First-principles data

| Compound | Symmetry | Case | Method | Remark | Result | measured |
|---|---|---|---|---|---|---|
| AlRhMg | P6̄2m, #189 | - | DFT (PBEsol) | without LO-TO splitting | highest optical phonon frequency at Γ 380 cm^-1 | - |
| AlN | - | -0.8% biaxial strain in the (11-20) plane | DD-r2SCANH | - | calculated E_gap 6.63 eV | unstrained AlN (2H, P63mc): band gap 6.2 eV (300 K) |
| PbAlRe | I4mm, #107 | - | WC | - | formation energy 0.35 eV atom⁻¹ | - |
| GaZnCoCu | F4̄3m, #216 | - | DFT (PBEsol) | - | V/N 12.0 Å^3/atom | - |
| VSi | Pnma | - | hybrid DFT (HSE06) | - | lowest q = 0 optical phonon frequency ν_opt (minus sign if imaginary) 213.3 cm^-1 | - |
| AlAu₂Sr | R3̄m, #166 | on the lattice of SrPt2Al | r2SCAN+SOC | - | calculated E_gap 0.00 eV | - |
| Al₃Pd₂La | P6/mmm, #191 | - | DFT (PBEsol) | - | V/N 18.2 Å^3/atom | volume 18.51 Å³/atom (diffraction) |
| Na2CuGaF6 | C2/m | on the lattice of Ag2CuGaF6 | DFT (PBEsol) | without LO-TO splitting | highest optical phonon frequency at Γ 533 cm^-1 | - |
| AgLi₂SO₄F | P4̄2m, #111 | - | DFT (PBEsol) | - | CBM effective mass 0.53 mₑ | - |
| La₃KCs₂Te₆ | C2/m, #12 | - | r2SCAN+D3(BJ) | - | total (electronic + ionic) dielectric constant 11.8 | - |
| GeO₂ | Ima2, #46 | +1% uniaxial strain along [100] | DFT (LDA) | - | calculated E_gap 3.58 eV | unstrained GeO2 (rutile, P42/mnm): band gap 4.68 eV |
| SnRh₂Y | I4/mmm, #139 | - | r2SCAN+SOC | - | V/N 18.0 Å^3/atom | - |
| AgRhMg₄ | P4/mmm, #123 | at 1.5 GPa | MS-B86bl | - | V/N 17.9 Å^3/atom | - |
| In₂N | I4₁/amd, #141 | - | DFT (r2SCAN) | - | ρ_calc 7.624 g/cc; mean nearest-neighbour (NN) spacing 2.241 Å; lattice constant a 4.982 Å; c 8.551 Å; ⟨d⟩ from the In site to its 3 NNs 2.409 Å | - |
| TaAg2Ga3 | P4mm | - | MACE-MPA-0 (machine-learned potential) | without LO-TO splitting | highest optical phonon frequency at Γ 162 cm^-1 | - |
| Pt₂ScMgSr | I4̄m2, #119 | - | DFT (PBEsol) | - | elastic stiffness constant C33 144.1 GPa; elastic stiffness constant C44 27.12 GPa; Poisson's ratio (Voigt–Reuss–Hill average) 0.341; longitudinal sound velocity v_l (polycrystalline) 3.836 km s⁻¹; polycrystalline transverse sound velocity 1.884 km s⁻¹; θ_D from the mean sound velocity 225.3 K | - |
| MgO | - | +3% shear strain between [001] and [110] | DFT (PBEsol) | without LO-TO splitting | highest optical phonon frequency at Γ 389 cm^-1 | unstrained MgO (rocksalt, Fm-3m): highest zone-centre phonon 401 cm⁻¹ (powder, IR absorption) |
| BC8 Si | - | at 1.5 GPa | DFT (PBEsol) | - | lowest q = 0 optical phonon frequency ν_opt (minus sign if imaginary) 147.1 cm^-1 | - |
| TiCrNaS₄ | Cm, #8 | - | HLE17 | - | maximum site-projected spin moment 3.280 μB | - |
| Mg₂SrAsP | P3̄m1, #164 | 2 + 2 superlattice | DFT (PBEsol) | - | V/N 23.7 Å^3/atom | - |
| CuAgAsO₄ | I4̄, #82 | +4.5% shear strain between [100] and [001] | r2SCAN-L | - | maximum site-projected spin moment 0.599 μB | - |
| Ni₂Pt₂GeSi | P4mm, #99 | - | DFT (r2SCAN) | - | lattice constant a 3.593 Å; c 6.094 Å; ρ_calc 12.84 g/cc; mean nearest-neighbour (NN) spacing 2.344 Å | - |
| PdAu₄La | F4̄3m, #216 | - | DFT (PBEsol) | - | intraband plasma frequency ω_p (isotropic average) 4.331 eV; bulk resistivity × MFP, directional mean 13.57 10⁻¹⁶ Ω m²; Poisson's ratio (Voigt–Reuss–Hill average) 0.360; longitudinal sound velocity v_l (polycrystalline) 3.623 km s⁻¹; polycrystalline transverse sound velocity 1.693 km s⁻¹; θ_D from the mean sound velocity 211.4 K | - |
| LiO | P6̄2m, #189 | - | PET-OMAD-S (machine-learned potential) | - | κ_l,avg (300 K) 6.308 W/(m·K); in-plane (⊥ c) lattice thermal conductivity at 300 K 5.127 W/(m·K); lattice thermal conductivity κ_L along c at 300 K 8.670 W/(m·K); isotropic average of the lattice thermal conductivity tensor at 300 K in the absence of isotopic disorder 6.330 W/(m·K) | - |